Compound & Symmetry & System & Method & Remark & Atomic volume [Å³/atom] & experiment \\
\hline
CdGaAsSe & R3m & - & DFT (PBEsol) & - & 25.2 & - \\
Mg$_3$ZnSe$_4$ & R$\bar{3}$m & pressure: 7.5 GPa & DFT (PBEsol) & - & 18.1 & - \\
Zr$_3$TiP$_2$S$_4$ & Pm & - & vdW-DF2 & - & 22.0 & - \\
Cs3Cl2I & P-3m1 & - & WC & - & 45.7 & - \\
Sr$_4$Ti$_3$O$_{10}$ & I4/mmm & biaxial ε$_∥$ = +0.8%, (110) plane & DFT (r2SCAN) & - & 12.8 & - \\
MoRh2Al & P4/mmm & - & DFT (LDA) & - & 13.4 & - \\
CaPtGe & Imm2 & - & DFT (r2SCAN) & - & 19.8 & CaPtGe (Pnma): volume 19.59 Å³/atom (diffraction) \\
In$_4$AlP$_5$ & I$\bar{4}$ & - & DFT (r2SCAN) & - & 24.6 & - \\
B2 ScZn & Pm$\bar{3}$m & - & DFT (r2SCAN) & - & 18.5 & volume 18.80 Å³/atom (diffraction) \\
HfZr2Pt3Sn3 & Amm2 & - & BEEF-vdW & - & 20.3 & - \\
CaAg$_3$Ga$_2$ & Cmmm & biaxial ε$_∥$ = +1%, (001) plane & DFT (PBEsol) & - & 19.2 & - \\
NbAl & P21/m & - & SCAN+rVV10 & - & 16.5 & - \\
FeC$_2$N$_2$S$_2$ & P$\bar{1}$ & - & r²SCAN+rVV10 & doubtful & 16.4 & FeC2N2S2 (C2/m): volume 16.92 Å³/atom (10 K, diffraction) \\
AgSn$_2$ & R$\bar{3}$m & - & r²SCAN+rVV10 & - & 24.9 & - \\
rhombohedral graphite (C) & - & pressure: 1.5 GPa & GFN1-xTB (tight binding) & - & 8.1 & C (R-3m) at ambient pressure: volume 8.74 Å³/atom (diffraction) \\
Mn5Si & R32 & - & optB88-vdW & doubtful: the cell isn't fully relaxed & 10.9 & - \\